CsCl-type AgMg by GGA-PBE → volume 18.5 Å³ per atom; vs measured: volume = 18.00 Å³/atom (diffraction)
strontium nitride chloride (R3̄m, no. 166), -1.5% biaxial strain in the (0001) plane by GGA-PBE → out-of-plane strain normal to (0001) 0.862 %